First-principles data

r²SCAN+rVV10 predicts that a (111)-oriented MgCdAs8 surface [#2] has an E_surf of 0.71 J/m^2.

r2SCAN gives SrGa2GeN4 [Ama2] a V/N of 13.7 Å³ per atom.

r²SCAN+U gives a (112)-oriented zincblende MnO surface an E_surf of 1.13 J/m^2.

r²SCAN+rVV10 predicts that Ag23Cd15Zn6S9 [#115] has an E_form of -0.31 eV atom⁻¹.

r²SCAN+rVV10 predicts that Ga2AlSbTe6 [#1] has a V/N of 32.5 Å³ per atom.

r2SCAN gives a (001)-oriented BeB4C2N2 surface [#62] a WF of 4.79 eV.

r2SCAN gives Ca4C3 [#12] an E_form of -0.19 eV atom⁻¹.

r2SCAN predicts that W5Si2 [I4/mmm] has a V/N of 14.8 Å³ per atom.

r2SCAN predicts that Fe2SnGe [#166] has a density of 7.22 g cm⁻³, a ΔE vs. competing phases of 302 meV per atom, a crystal binding energy relative to isolated atoms of 3.87 eV atom⁻¹ and a N(E_F) of 0.37 per eV per atom.

PBEsol gives a (301)-oriented LuCr2Ga4 surface [#139] a WF of 4.08 eV.

r2SCAN gives a (101)-oriented Sr2MgGe2O7 melilite surface an E_surf of 0.99 J/m^2.

r2SCAN gives Cu2ZrO4 [#74] a density of 5.79 g cm⁻³, a ΔE vs. competing phases of 220 meV per atom, a crystal binding energy relative to isolated atoms of 5.37 eV atom⁻¹ and a N(E_F) of 0.16 per eV per atom.

HSE06 gives BeMnS2 [#160] a theoretical VBM–CBM gap of 3.03 eV.

optB86b-vdW predicts that MgZnScAlS5 [#6] has a density of 2.78 g cm⁻³ and a ΔE vs. competing phases of 52 meV per atom.

r²SCAN+rVV10 gives Sn2MoO7 [#2] a density of 6.28 g cm⁻³, a ΔE vs. competing phases of 40 meV per atom and a crystal binding energy relative to isolated atoms of 5.26 eV atom⁻¹.

r²SCAN+rVV10 predicts that BiNbSe4 [#13] has a magnetic moment of 0.00 μB per atom.

r²SCAN+rVV10 gives Mg2HfAs [#57] a density of 5.89 g cm⁻³, a ΔE vs. competing phases of 90 meV per atom, a crystal binding energy relative to isolated atoms of 3.85 eV atom⁻¹ and a N(E_F) of 0.40 per eV per atom.

r²SCAN+U predicts that Fe2AlVO6 [P1] has a modulus of elasticity in shear of 83 GPa and a modulus of elasticity of 217 GPa.

r²SCAN+rVV10 gives a (012)-oriented Cr2Se2IBr surface [#25] an E_surf of 0.35 J/m^2.

r²SCAN+U gives paramontroseite VO2 [Pnma] (no spin) a V/N of 10.4 Å³ per atom. When VO2 (Pnma) is measured, the volume is 11.21 Å³/atom (diffraction).

r2SCAN predicts that Ti3N [P6322] has a density of 4.75 g cm⁻³, a crystal binding energy relative to isolated atoms of 5.79 eV atom⁻¹ and a N(E_F) of 0.347 per eV per atom.

r²SCAN+rVV10 predicts that GeSiN2S [#5] has an E_form of -0.73 eV atom⁻¹.

r2SCAN gives TaV2Be16C10 [P4/mmm] a theoretical VBM–CBM gap of 0.00 eV.

r2SCAN predicts that ScFeC2 [P63/mmc] has an E_form of -0.27 eV atom⁻¹.